{"compound": "Cs6Li9SBr14", "space_group": "Cm", "method": "MS0", "maximum spin magnetic moment on a single atom [Bohr magnetons]": 0.471}
{"compound": "Pb2BaC2O6F2", "space_group": "R-3m", "system": "In_Pb defect, 1-in-8 replacement", "method": "HSE06+D3(BJ)", "remark": "doubtful: the result may have an error that comes from the set-up or the analysis", "maximum spin magnetic moment on a single atom [Bohr magnetons]": 0.190}
{"compound": "GdBaO2", "space_group": "C2/m", "method": "HSE06 hybrid DFT", "maximum spin magnetic moment on a single atom [Bohr magnetons]": 6.869}
{"compound": "Ni2PtF8", "space_group": "C2/m", "method": "GAM", "remark": "not the ground state", "maximum spin magnetic moment on a single atom [Bohr magnetons]": 1.659}
{"compound": "Ba2NiF6", "system": "(0001) film, about 9 Å thick (on the ordered crystal's own axes), with Ca for the outermost Ba", "method": "HSE06 hybrid DFT", "maximum spin magnetic moment on a single atom [Bohr magnetons]": 1.766}
{"compound": "BaGeOsO6", "space_group": "P312", "system": "neutral Cu interstitial, 27-atom cell", "method": "DFT (PBEsol)", "remark": "doubtful: differences from other cells or methods may come from unequal k-meshes, smearings or other settings", "maximum spin magnetic moment on a single atom [Bohr magnetons]": 0.880}
{"compound": "Rb2MgCdF6", "space_group": "P4/mmm", "system": "neutral Cd vacancy, 40-atom cell", "method": "r2SCAN meta-GGA", "maximum spin magnetic moment on a single atom [Bohr magnetons]": 0.240}
{"compound": "thortveitite-type Er2Si2O7", "method": "mTASK", "maximum spin magnetic moment on a single atom [Bohr magnetons]": 2.881, "observed": "ordered moment 6.61 μB (for Er, at 0.32 K, by neutron diffraction, on a powder)"}
{"compound": "U3O8", "space_group": "Cmmm", "method": "r2SCAN meta-GGA", "maximum spin magnetic moment on a single atom [Bohr magnetons]": 0.834}
{"compound": "WFeBa2O6 double perovskite", "space_group": "Fm-3m", "method": "r2SCAN meta-GGA", "maximum spin magnetic moment on a single atom [Bohr magnetons]": 3.761, "observed": "WFeBa2O6 (I4/m): ordered moment 3.49 μB (for Fe, 10 K, neutron powder diffraction)"}
{"compound": "MgVI4", "space_group": "P2/m", "system": "sheet, 2 layers", "method": "MS1", "maximum spin magnetic moment on a single atom [Bohr magnetons]": 2.652}
{"compound": "AuCuO2", "space_group": "P63/mmc", "method": "HISS", "maximum spin magnetic moment on a single atom [Bohr magnetons]": 1.036}
{"compound": "Pt3VS4Se4", "space_group": "Pm", "system": "atomically thin sheet, 1 ML", "method": "r2SCAN meta-GGA", "maximum spin magnetic moment on a single atom [Bohr magnetons]": 1.240}
{"compound": "UOSe", "space_group": "P4/nmm", "method": "r2SCAN meta-GGA", "maximum spin magnetic moment on a single atom [Bohr magnetons]": 2.071, "observed": "ordered moment 2.21 μB (for U, neutron diffraction)"}
{"compound": "Ba2CuO3", "space_group": "Immm", "system": "Re substituting for Cu, 1 in 5", "method": "r2SCAN meta-GGA", "remark": "doubtful", "maximum spin magnetic moment on a single atom [Bohr magnetons]": 0.438}
{"compound": "V3Ba2O9", "space_group": "P21", "system": "Cr_V defect (site 3 of 3), 1-in-6 replacement", "method": "r2SCAN meta-GGA", "remark": "doubtful: differences from other cells or methods may come from unequal k-meshes, smearings or other settings", "maximum spin magnetic moment on a single atom [Bohr magnetons]": 2.425}
{"compound": "VSnS4", "space_group": "P2/c", "method": "HISS", "maximum spin magnetic moment on a single atom [Bohr magnetons]": 1.070}
{"compound": "KNa2NiO2", "space_group": "I4/mmm", "method": "HSE06 hybrid DFT", "maximum spin magnetic moment on a single atom [Bohr magnetons]": 0.924}
{"compound": "TaPO5", "space_group": "P4/nmm", "system": "neutral Ta vacancy, 28-atom cell", "method": "r2SCAN meta-GGA", "remark": "doubtful: differences from other cells or methods may come from unequal k-meshes, smearings or other settings", "maximum spin magnetic moment on a single atom [Bohr magnetons]": 1.843}
{"compound": "BaAg2VS4", "space_group": "I222", "system": "(010) surface, 7.0 Å film", "method": "HSE06 hybrid DFT", "maximum spin magnetic moment on a single atom [Bohr magnetons]": 0.984}
{"compound": "Eu2H3Br", "space_group": "P-3m1", "system": "(11-20) surface, 5.9 Å film", "method": "r2SCAN meta-GGA", "maximum spin magnetic moment on a single atom [Bohr magnetons]": 6.588}
{"compound": "double perovskite RuLa2NaO6", "method": "AM05", "remark": "not the ground state", "maximum spin magnetic moment on a single atom [Bohr magnetons]": 1.896, "observed": "ordered moment 1.87 μB (monoclinic double perovskite, for Ru, 4 K, neutron powder diffraction)"}
{"compound": "AgCrP2S6", "space_group": "P2/c", "method": "rVV10", "remark": "not the ground state", "maximum spin magnetic moment on a single atom [Bohr magnetons]": 2.759}
{"compound": "double perovskite NiMnIn2O6", "method": "DFT (PBEsol)", "maximum spin magnetic moment on a single atom [Bohr magnetons]": 2.668, "observed": "ordered moment 3 μB (for Mn, 1.5 K, neutron powder diffraction)"}